DFT results

According to PBE, HfSnO4 [Cmmm] (+3% biaxial strain in the (001) plane, other dimensions held) has an E(ε) − E(0) of 24.97 meV atom⁻¹ and a ⟨σ_∥⟩ (tension positive) of 9.616 GPa.
According to vdW-DF-cx, zinc blende gallium arsenide [F-43m] has an atomic volume of 23.6 Å³/atom. In the lab, GaAs (F-43m) shows a volume of 22.59 Å³/atom (diffraction).
At the PBEsol+SOC level, tetragonal InNaO [P4/mmm] shows a computed bandgap of 0.00 eV.
According to PBEsol, Zr4O7Te [Pmm2] has an atomic volume of 14.1 Å³/atom.